Computed values

Calculations on orthorhombic La₅Ni₆In₁₁ (Cmmm) with r2SCAN yield a states at the Fermi level of 0.33 per eV per atom. Calculations on La8Au2Ga (C2/m) with r2SCAN yield a field gradient Vzz (Ga) of -3.97 ×10²¹ V/m², a field gradient's asymmetry (Ga) of 0.99, a quadrupole coupling size (Ga) of 16.4 MHz and a highest NQR line (Ga) of 9.45 MHz. With r2SCAN+rVV10 shifted to the HSE06 gap, we obtain for monoclinic C₄H₈CuF₂N₂O₂ (P2₁/c) a refractive index at 589 nm (along b) of 1.55, a refractive index at 589 nm (at 52° from a) of 1.61 and a refractive index at 589 nm (at 27° from c) of 1.67. Calculations on LiNiAlF6 (P42nm) with r2SCAN+U yield a volume of 10.1 Å³/atom. Calculations on monoclinic Cs₂GaAlSe₄ (C2) with r2SCAN+rVV10 yield an electrons per atom (filled shells, Cs 5p) of 6.0, a band centre from the valence band top (filled shells, Cs 5p) of -7.88 eV, an electrons per atom (filled shells, Ga 4s) of 1.0, a band centre from the valence band top (filled shells, Ga 4s) of -6.64 eV, an electrons per atom (filled shells, Ga 4p) of 1.8 and an electrons per atom (filled shells, Al 3p) of 1.7. Calculations on triclinic C₂₈H₁₈N₆O₁₀Zn₂ (P-1) with r2SCAN+rVV10 yield an electrons per atom (filled shells, N 2p) of 3.4, a band centre from the valence band top (filled shells, N 2p) of -5.38 eV, an electrons per atom (filled shells, H 1s) of 0.7 and a band centre from the valence band top (filled shells, H 1s) of -6.24 eV. Calculations on VNiPd4 (C2/m) with r2SCAN yield a mean Bader charge (V) of 1.26 e, a mean Bader charge (Ni) of 0.17 e and a mean Bader charge (Pd) of -0.36 e. With r2SCAN, we obtain for trigonal Zr₈Sn₂C₃N₃ (P-3m1) a volume of 15.1 Å³/atom. Calculations on tetragonal In₄As₃Te (I-42m) with r2SCAN+rVV10 yield a states at the Fermi level per eV per atom of its element (In 5s) of 0.18, a states at the Fermi level per eV per atom of its element (In 5p) of 0.17, a states at the Fermi level per eV per atom of its element (As 4s) of 0.10, a states at the Fermi level per eV per atom of its element (As 4p) of 0.14, a states at the Fermi level per eV per atom of its element (Te 5s) of 0.056 and a states at the Fermi level per eV per atom of its element (Te 5p) of 0.16. With r2SCAN, we obtain for hexagonal SmCuSn (P6₃mc) a states at the Fermi level per eV per atom of its element (Sm 5d) of 0.24, a states at the Fermi level per eV per atom of its element (Cu 3d) of 0.038, a states at the Fermi level per eV per atom of its element (Sn 5s) of 0.002 and a states at the Fermi level per eV per atom of its element (Sn 5p) of 0.074. Calculations on TeS2 (C2) with r2SCAN+rVV10 yield a bulk modulus of 19 GPa. Calculations on orthorhombic Ba₂Zn₃In (Fmmm) with r2SCAN yield a permittivity at 633 nm (ε1) of -6.7 and a permittivity at 633 nm (ε2) of 6.6. With r2SCAN, we obtain for monoclinic CaYb(CN₂)Cl₂ (Cm) a r2SCAN gap without the coupling of 1.12 eV. Calculations on monoclinic Au₂SbS₂ (C2/m) with r2SCAN+rVV10 yield an electron effective mass of 0.30 m_e. With r2SCAN+U, we obtain for triclinic V₂O₃F₂ (P-1) a magnetisation of 0.31 T. With r2SCAN+rVV10, we obtain for trigonal Ca₂N (dicalcium nitride) (P-3m1) a unscreened plasma energy of free electrons of 2.87 eV, a least unscreened plasma energy over polarisations of 0.93 eV, a lowest plasmon of 1.50 eV, an interband onset of 2.02 eV, a width of clear window above plasmon of 0.53 eV and a sunlight absorbed by an opaque piece of 66 %. In experiments on Ca2N (R-3m), the plasma energy is 2.78 eV (Drude-Lorentz fit to reflectivity). With r2SCAN, we obtain for monoclinic GdRuO₄ (C2/c) a shear modulus of 75.8 GPa, a Young's modulus of 197 GPa, a Poisson ratio of 0.30, a density of 7.27 g/cm³, a hydrostatic bulk modulus of 160 GPa and a universal anisotropy index of 0.22. Calculations on LaCu6Ga4 (P-6m2) with r2SCAN yield a nearest neighbours (Cu–Ga) of 2.45 Å and a nearest neighbours (La–Ga) of 3.14 Å. Calculations on the 99Ru Mössbauer spectrum of tetragonal Nb₇Ru (I4/mmm) with r2SCAN yield an isomer shift against Ru metal (Ru) of 0.05 mm/s, a quadrupole coupling (Ru) of 0.14 mm/s, a field gradient Vzz (Ru) of 1.87 ×10²¹ V/m² and a field gradient's asymmetry (Ru) of 0.00. With r2SCAN, we obtain for tetragonal AgMg₂InS₄ (I-42m) a r2SCAN gap without the coupling of 2.22 eV. Calculations on hexagonal La₂IrAl₃ (P6₃/mmc) with r2SCAN yield a shear modulus of 36.3 GPa, a Young's modulus of 94.6 GPa, a Poisson ratio of 0.30, a density of 7.19 g/cm³, a hydrostatic bulk modulus of 76.3 GPa and a universal anisotropy index of 1.5. With r2SCAN, we obtain for orthorhombic BiRhTe (Pmn2₁) a unscreened plasma energy of free electrons of 2.48 eV, a least unscreened plasma energy over polarisations of 2.00 eV, a lowest plasmon of 17.63 eV, an interband onset of 0.42 eV, a sunlight absorbed by an opaque piece of 47 % and a daylight through a 10 nm film of 18 %. Calculations on orthorhombic Ce₃Pb₂Sn₅ (Cmmm) with r2SCAN yield a magnetic moment of 0.32 μB/atom. With r2SCAN, we obtain for tetragonal PtInSi (P4/nmm) a volume of 18.6 Å³/atom.